Computed values

Q: What does DFT-PBE give for Ru₉WTa₂ (P4/mmm)?
A: The theoretical band-gap energy is 0.00 eV.

Task: estimate the DFT-r2SCAN result for FeAuOS (R3m).
Answer: theoretical band-gap energy 0.00 eV

Q: What does GW (G0W0@PBE) give for perovskite-type rubidium niobate (Amm2)?
A: The theoretical band-gap energy is 3.49 eV.

Experimentally, NaBiS2 (alloy, Fm-3m) has a band gap of 1.4 eV (nanostructure, optical absorption).
Q: What does DFT-r2SCAN give for sodium bismuth sulfide (NaBiS₂) (I4₁/amd)?
A: The theoretical band-gap energy is 1.05 eV.